{"compound": "Na4SrSe2F2", "space_group": "P4/mmm", "method": "PET-MAD-S 1.6+D3(BJ) (machine-learned potential)", "C11 [GPa]": 66.10, "C12 [GPa]": 19.59, "C13 [GPa]": 1.75, "C33 [GPa]": 12.06, "C44 [GPa]": -7.53}
{"compound": "BiS2", "space_group": "C2/m", "system": "+1% biaxial strain in the (001) plane", "method": "PBE+D3", "V/N [Å3/atom]": 24.9}
{"compound": "MoCr2Ge6", "space_group": "C222", "method": "SevenNet-l3i5 (machine-learned potential)", "V/N [Å3/atom]": 14.8}
{"compound": "monoclinic AgAuPdSn", "space_group": "Pm, monoclinic", "method": "PET-OMat-S (machine-learned potential)", "remark": "without LO-TO splitting", "highest phonon wavenumber at q = 0 (without LO–TO splitting) [cm⁻¹]": 156}
{"compound": "monoclinic Ga2Al2Sb3As", "space_group": "Pm, monoclinic", "method": "PET-OMat-S (machine-learned potential)", "shear modulus (VRH average) [GPa]": 30.49, "Hill Young's modulus E_H [GPa]": 75.89, "ω_max(Γ) of the simulation cell [cm⁻¹]": 321.8, "energy relative to the ordered Fmm2 structure [meV/atom]": -0.197}
{"compound": "rocksalt KCl", "observed": "band gap 8.69 eV", "method": "r²SCAN", "theoretical electronic band gap [eV]": 5.60}
{"compound": "monoclinic AgCu2Al3", "space_group": "P2/m, monoclinic", "method": "r²SCAN", "mean density of states in a window of roughly ±0.2 eV centred on E_F [states/eV per atom]": 0.293}
{"compound": "orthorhombic MnFe2Ni3", "space_group": "Pmmm, orthorhombic", "system": "-0.75% (100) biaxial strain", "method": "PBEsol", "magnetic moment [μ_B/atom]": 1.33}
{"compound": "orthorhombic Hf2RuNi", "space_group": "Cmmm, orthorhombic", "method": "PBE", "ρ [g/cm^3]": 12.91, "mean nearest-neighbour distance [Å]": 2.746}
{"compound": "ScPb2SbO6", "space_group": "Fm-3m", "method": "PBE", "bulk modulus [GPa]": 139}
{"compound": "TaP", "space_group": "P-6m2", "system": "+1.2% biaxial strain in the (0001) plane", "method": "PBE", "(0001) out-of-plane strain [%]": -0.847}
{"compound": "tetragonal Cr3P", "space_group": "I-42m, tetragonal", "system": "-2% (110) biaxial strain", "method": "PW91", "mean density of states in a window of roughly ±0.4 eV centred on E_F [states/eV per atom]": 0.986}
{"compound": "cubic perovskite PbMoO3", "space_group": "Pm-3m", "method": "PET-OMat-S (machine-learned potential)", "longitudinal acoustic velocity (polycrystalline average) [km/s]": 4.978, "transverse elastic wave velocity in the polycrystal [km/s]": 2.224, "θ_D^el [K]": 312.5}
{"compound": "hexagonal FeTe", "space_group": "P6_3/mmc, hexagonal", "method": "PBEsol", "magnetic moment [μ_B/atom]": 0.75}
{"compound": "tetragonal TeCl2", "space_group": "P4_2/mnm, tetragonal", "method": "rev-vdW-DF2", "V/N [Å3/atom]": 37.9}
{"compound": "orthorhombic Ti2CdPb", "space_group": "Pmmm, orthorhombic", "system": "+1.5% (001) biaxial strain", "method": "PBEsol", "V/N [Å3/atom]": 19.3}
{"compound": "monoclinic MgV2O6", "space_group": "C2/m, monoclinic", "system": "under 10 GPa", "method": "PBE", "hole effective mass (harmonic mean over directions) [m_0]": 2.288}
{"compound": "monoclinic Ge3Si5", "space_group": "Pm, monoclinic", "method": "SevenNet-l3i5 (machine-learned potential)", "ΔE_f [eV atom⁻¹]": 0.01}
{"compound": "rhombohedral Co3Sn2Se2", "space_group": "R-3m, rhombohedral", "method": "PBEsol", "mean density of states in a window of roughly ±0.2 eV centred on E_F [states/eV per atom]": 0.554, "electron spin polarization in an energy window around E_F [%]": 30.42, "largest on-site spin moment [μ_B]": 0.288}
{"compound": "wurtzite SiGe", "space_group": "P63mc", "observed": "Si0.5Ge0.5 (alloy, amorphous): optical gap 1.45 eV (film, hydrogenated a-Si,Ge:H, about 50 at.% Ge, glow discharge, Tauc plot)", "method": "HSE06@PBE", "theoretical electronic band gap [eV]": 0.97}
{"compound": "hexagonal GaP", "observed": "GaP (P63mc): band gap 2.19 eV (nanostructure, film, 10 K, photoluminescence excitation)", "method": "GW (G₀W₀@PBE)", "theoretical electronic band gap [eV]": 2.02}
{"compound": "InGaSe2", "system": "two-dimensional structure, strained +1.5% along both in-plane axes", "method": "PBE", "remark": "doubtful", "IP [eV]": 5.89}
{"compound": "Cu2In", "space_group": "P63/mmc", "system": "on the lattice of Ag2In", "method": "PBEsol", "mean nearest-neighbour distance [Å]": 2.772, "mean first-shell distance ⟨R⟩ for the Cu site [Å]": 3.003}
{"compound": "wurtzite BP", "space_group": "P63mc", "observed": "BP (F-43m): band gap 2.1 eV", "method": "PBE0@PBE", "theoretical electronic band gap [eV]": 2.43}